First-principles data

- TiNbRu4RhAl3 (space group Amm2): DFT-PBEsol D_calc 8.691 g/cc, mean NN distance 2.557 Å, unit-cell parameter a 3.071 Å, length of lattice vector b 4.282 Å, length of lattice vector c 21.18 Å, avg. NN distance at the Rh site (14 neighbors) 2.817 Å
- tetragonal zircon BiVO4 (space group I4_1/amd): DFT-PBE D_calc 6.066 g/cc, mean NN distance 1.845 Å, unit-cell parameter a 7.398 Å, length of lattice vector c 6.481 Å, minimum distance from Bi to any other atom 2.419 Å; vs expt.: density 6.25 g/cm³ (dreyerite, X-ray), a = 7.3, c = 6.457 Å (powder)
- SiZrO4 (space group Pmmn): DFT (LDA) D_calc 5.157 g/cc, mean NN distance 1.866 Å, unit-cell parameter a 3.083 Å, length of lattice vector b 3.524 Å, length of lattice vector c 10.86 Å, avg. NN distance at the Si site (8 neighbors) 2.152 Å; vs expt.: SiZrO4 (zircon, I41/amd): density 4.7 g/cm³ (298 K)
- beta-quartz GeO2 (space group P6_222): DFT-r2SCAN D_calc 3.527 g/cc, mean NN distance 1.731 Å, unit-cell parameter a 5.373 Å, length of lattice vector c 5.910 Å, avg. NN distance at the Ge site (4 neighbors) 1.731 Å; vs expt.: GeO2 (phase not stated): density 4.3 g/cm³
- CuWSe4 (space group P-1): DFT-r2SCAN D_calc 7.187 g/cc, mean NN distance 2.404 Å, unit-cell parameter a 5.525 Å, length of lattice vector b 6.192 Å, length of lattice vector c 7.652 Å, average distance from the Se site to its first coordination shell 2.477 Å
- Na4ZnPAs (space group R3m): DFT-r2SCAN D_calc 2.442 g/cc, mean NN distance 2.633 Å, unit-cell parameter a 5.006 Å, length of lattice vector c 24.74 Å, average distance from the Na site to its first coordination shell 3.212 Å
- zinc-blende GaP, -1% (001) biaxial strain: DFT-PBE D_calc 4.060 g/cc, mean NN distance 2.374 Å, minimum distance from P to its nearest neighbors 2.374 Å, longest P–X distance (X = first-shell neighbor) 2.374 Å, out-of-plane strain normal to (001) 0.834 %; vs expt.: unstrained GaP (F-43m): density 4.13 g/cm³ (theoretical density)
- ordered PdGe0.5Si0.5 (space group Cm): DFT (LDA) D_calc 8.768 g/cc, mean NN distance 2.433 Å, unit-cell parameter a 12.14 Å, length of lattice vector b 6.983 Å, length of lattice vector c 5.604 Å, conventional unit-cell parameter β 90.07 degrees